Simulation summary

PET-OMat-S (machine-learned potential) run on NbRuTiN3 [P3m1, No. 156] finished: G_Hill = 84.83 GPa, polycrystalline Young's modulus (Hill) = 228.5 GPa, stiffness matrix element C11 = 455.3 GPa, stiffness matrix element C12 = 197.4 GPa, stiffness matrix element C13 = 178.7 GPa, stiffness matrix element C33 = 285.7 GPa
PET-OMat-S+D3(BJ) (machine-learned potential) run on AgYSTe [Pmm2, No. 25] finished: G_Hill = 26.41 GPa, polycrystalline Young's modulus (Hill) = 66.90 GPa, Hill-averaged Poisson ratio = 0.267, longitudinal sound speed in the polycrystalline material = 3.712 km s⁻¹, vt (polycrystal) = 2.093 km s⁻¹, Debye temperature from elastic constants = 238.5 K
GGA-PBE run on Na2CuSbI6 [P4/m, No. 83] (remark: doubtful) finished: G_Hill = 6.47 GPa, polycrystalline Young's modulus (Hill) = 17.60 GPa, stiffness matrix element C11 = 25.75 GPa, stiffness matrix element C12 = 18.54 GPa, stiffness matrix element C13 = 14.80 GPa, stiffness matrix element C33 = 43.70 GPa
optB88-vdW run on ZrPtSi [F-43m] finished: G_Hill = 59.96 GPa, polycrystalline Young's modulus (Hill) = 159.2 GPa, stiffness matrix element C11 = 216.9 GPa, stiffness matrix element C12 = 123.0 GPa, stiffness matrix element C44 = 70.63 GPa
MACE-MPA-0 (machine-learned potential) run on Ni3PtGeSi3 [Pm, No. 6] finished: G_Hill = 68.38 GPa, polycrystalline Young's modulus (Hill) = 179.3 GPa
PET-OMAD-S+D3(BJ) (machine-learned potential) run on SnPtS4 [P-3m1] (remark: doubtful: it relaxed to a cell whose proportions differ from the given one's by over 8%) finished: G_Hill = 32.52 GPa, polycrystalline Young's modulus (Hill) = 82.85 GPa, stiffness matrix element C11 = 172.2 GPa, stiffness matrix element C12 = 62.35 GPa, stiffness matrix element C13 = 43.47 GPa, stiffness matrix element C33 = 45.55 GPa
MACE-MPA-0 (machine-learned potential) run on Bi2NiFe [Cmmm, No. 65] finished: G_Hill = 24.55 GPa, polycrystalline Young's modulus (Hill) = 66.73 GPa, Hill-averaged Poisson ratio = 0.359, longitudinal sound speed in the polycrystalline material = 3.210 km s⁻¹, vt (polycrystal) = 1.506 km s⁻¹, Debye temperature from elastic constants = 184.6 K
MACE-MPA-0 (machine-learned potential) run on IrPtGeSi [Pm] finished: G_Hill = 72.95 GPa, polycrystalline Young's modulus (Hill) = 194.1 GPa, Hill-averaged Poisson ratio = 0.330, longitudinal sound speed in the polycrystalline material = 4.700 km s⁻¹, vt (polycrystal) = 2.366 km s⁻¹, Debye temperature from elastic constants = 316.5 K
CHGNet 0.3.0 (machine-learned potential) run on beta-NiAl finished: G_Hill = 22.55 GPa, polycrystalline Young's modulus (Hill) = 64.59 GPa, stiffness matrix element C11 = 167.8 GPa, stiffness matrix element C12 = 154.9 GPa, stiffness matrix element C44 = 48.49 GPa, Hill-averaged Poisson ratio = 0.432; vs measured: shear modulus = 71.5 GPa (polycrystal, 295 K), Young's modulus = 206 GPa (B2), C11 = 211.5 GPa (B2), C12 = 143.2 GPa (single crystal), C44 = 116 GPa, Poisson's ratio = 0.313 (298 K)
PBE+D3(BJ) run on GaIn2Sb3 [I-4m2, No. 119] (remark: doubtful) finished: G_Hill = 20.85 GPa, polycrystalline Young's modulus (Hill) = 53.94 GPa, stiffness matrix element C11 = 74.31 GPa, stiffness matrix element C12 = 22.18 GPa, stiffness matrix element C13 = 33.90 GPa, stiffness matrix element C33 = 63.17 GPa
PET-OMat-S (machine-learned potential) run on Al3RhRu4NbTi [Amm2, No. 38] finished: G_Hill = 101.3 GPa, polycrystalline Young's modulus (Hill) = 260.6 GPa, Hill-averaged Poisson ratio = 0.286, longitudinal sound speed in the polycrystalline material = 6.338 km s⁻¹, vt (polycrystal) = 3.471 km s⁻¹, Debye temperature from elastic constants = 473.7 K
MACE-MPA-0 (machine-learned potential) run on TiWO4 [Cmmm, No. 65] (remark: doubtful: it relaxed to a cell whose proportions differ from the given one's by over 8%) finished: G_Hill = 70.24 GPa, polycrystalline Young's modulus (Hill) = 187.6 GPa, Hill-averaged Poisson ratio = 0.335, longitudinal sound speed in the polycrystalline material = 6.328 km s⁻¹, vt (polycrystal) = 3.150 km s⁻¹, Debye temperature from elastic constants = 465.4 K